Computed values

Q: What does r2SCAN+rVV10 give for C2N2Se [Cmce]?
A: The atomic volume is 20 Å3/atom.
In experiments on C2N2Se (Pbca), the volume is 20.38 Å³/atom (diffraction).